{"formula": "Co₃Ti", "sg": "I4/mmm, No. 139", "xc": "r2SCAN", "cell volume per atom [Å³ per atom]": 11.8, "observed": "Co3Ti (Pm-3m): volume = 11.80 Å³/atom (diffraction)"}
{"formula": "H₆NiV₂", "sg": "C2/m, No. 12", "xc": "r2SCAN", "cell volume per atom [Å³ per atom]": 6.3}